Calculated properties

Task: estimate the SevenNet-0+D3(BJ) (machine-learned potential) result for Lu2AsPO8 [I-4m2] (-1.6% biaxial strain in the (100) plane).
Answer: atomic volume 11.7 A^3/atom

Task: estimate the r2SCAN result for ordered Hf0.75Zr0.25O2 [P-42m].
Answer: formation energy per atom -3.85 eV per atom

Q: What does PBEsol+D3(BJ) give for ordered Mg0.5Zn0.5In2O4 [F-43m] (remark: doubtful: it includes the strain energy of another functional's geometry)?
A: The formation energy per atom is -1.80 eV per atom.

Task: estimate the PBE result for scandium tantalate [P-4m2] (at 5 GPa) (remark: doubtful).
Answer: electron effective mass m* 0.65 m_0

Q: What does PBEsol give for ordered Mg0.5Cd0.5SnO3 [Pmn2_1] (-0.75% biaxial strain in the (001) plane)?
A: The electron effective mass m* is 0.21 m_0.

In experiments on LiAsSe2 (Cc), the volume is 21.74 Å³/atom (100 K, diffraction).
Task: estimate the PBEsol result for LiAsSe2 [Cc].
Answer: atomic volume 20.7 A^3/atom

Q: What does r2SCAN+D3(BJ)-ATM give for Ge3Si3N8 [Cc] (+1% biaxial strain in the (010) plane)?
A: The calculated energy band gap is 3.54 eV.

Task: estimate the rigid-ion Morse (force field) result for SnZnCu2O4 [P-3m1] (-2.4% biaxial strain in the (0001) plane).
Answer: atomic volume 12.6 A^3/atom

Q: What does MACE-MPA-0 (machine-learned potential) give for rutile NbO2 [P42/mnm] (remark: without LO-TO splitting)?
A: The ω_max(Γ) is 534 cm^-1.

As measured, Nb (Im-3m) has a volume of 17.98 Å³/atom (diffraction).
Task: estimate the PBEsol result for bcc niobium.
Answer: atomic volume 17.5 A^3/atom

Q: What does PBEsol give for ordered Ba0.5Sr0.5ZrO3 [P4/mmm]?
A: The atomic volume is 14.4 A^3/atom.

Q: What does r2SCAN give for Pb6SSe3Te2 [P3m1]?
A: The atomic volume is 30.7 A^3/atom.

Q: What does MACE-MPA-0 (machine-learned potential) give for ordered GeS1.5Te0.5 [Ima2] (remark: without LO-TO splitting)?
A: The ω_max(Γ) is 289 cm^-1.

Task: estimate the PBE+D3(BJ) result for Sn3ZnO4 [I4mm] (-2% uniaxial strain along [001]).
Answer: electron effective mass m* 0.32 m_0

Task: estimate the rigid-ion Morse (force field) result for ordered MgGe0.5Si0.5O3 [R3].
Answer: atomic volume 9.6 A^3/atom

Q: What does r2SCAN give for delafossite copper indium oxide [R-3m] (-1% uniaxial strain along [0001])?
A: The energy relative to the unstrained structure is 1.138 meV per atom and the axial stress under uniaxial loading (tensile positive) is -2.543 GPa.

Experiment gives unstrained WN (P-6m2) a volume of 10.23 Å³/atom (diffraction).
Q: What does LDA give for δ-WN [P-6m2] (+2% biaxial strain in the (0001) plane)?
A: The atomic volume is 10.1 A^3/atom.

Task: estimate the PBEsol result for ordered In0.5GaAl0.5O3 [R3] (+0.5% uniaxial strain along [0001]).
Answer: calculated min. direct gap 2.734 eV

Q: What does r2SCAN give for GaNiPtCu [F-43m]?
A: The N(E) within ~0.2 eV of EF is 0.522 states/eV per atom and the average vF is 5.471 10⁵ m/s.

Task: estimate the PBE result for GeSiN2O [Cm] (-1.6% biaxial strain in the (100) plane) (remark: doubtful).
Answer: minimum distance from Ge to its nearest neighbors 1.786 Å

Q: What does PBE give for Al3PSb2 [I-4m2]?
A: The formation energy per atom is -0.26 eV per atom.

Task: estimate the PBEsol result for Mg2Zn2STe3 [Pm].
Answer: cell length a 7.362 Å, b-axis lattice constant 4.272 Å, unit-cell edge length c 7.508 Å, mass per unit volume 4.415 g cm⁻³, average nearest-neighbor distance 2.549 Å and cell angle beta (conventional cell) 108.8 °

Q: What does PET-OMat-S (machine-learned potential) give for GaAuSeTe [P3m1] (at 2 GPa)?
A: The atomic volume is 27.8 A^3/atom.

Task: estimate the PBE result for Cd2PCl [P3m1] (remark: doubtful: it includes the strain energy of another functional's geometry).
Answer: formation energy per atom -0.40 eV per atom

Experimentally, FeVO4 (Cmcm) has a volume of 11.86 Å³/atom (diffraction).
Q: What does PBEsol give for iron vanadate [Cmmm]?
A: The atomic volume is 9.1 A^3/atom.

Task: estimate the r2SCAN+D3(BJ) result for CsKF2 [P4/mmm].
Answer: atomic volume 23.4 A^3/atom

Experiment gives Mo (Im-3m) a C44 of 110 GPa (bcc, single crystal, 298 K), a Poisson's ratio of 0.32 (isotropic), a longitudinal speed of sound of 6.25 km/s (polycrystal, 295 K), a transverse speed of sound of 3350 m/s (298 K) and a Debye temperature of 450 K (compiled low-temperature limit).
Task: estimate the SCAN result for molybdenum [Im-3m].
Answer: elastic modulus C44 109.4 GPa, Poisson's ratio from the Hill-averaged bulk and shear moduli 0.294, isotropic aggregate VP 6.602 km/s, shear sound speed (polycrystalline) 3.568 km/s and Debye temperature from elastic constants 474.5 K

Q: What does r2SCAN give for FeBi2ScO6 [R3] (+1% biaxial strain in the (0001) plane) (remark: not the ground state)?
A: The total magnetic moment per atom is 0.50 μB per atom.

Task: estimate the revPBE result for InBN2 [R3m].
Answer: orientationally averaged effective hole mass (harmonic average) 0.327 m_0

Q: What does PBEsol give for Al8Co2MgCa [Cmmm]?
A: The N(E) within ~0.4 eV of EF is 0.295 states/eV per atom.

Task: estimate the MACE-MPA-0 (machine-learned potential) result for GaScO3 [P6_3/mmc] (-1% uniaxial strain along [0001]).
Answer: energy relative to the unstrained structure 0.575 meV per atom and axial stress under uniaxial loading (tensile positive) -1.620 GPa

Q: What does r2SCAN+rVV10 give for SnPbO2 [Cmc2_1] (at 3 GPa)?
A: The atomic volume is 16.7 A^3/atom.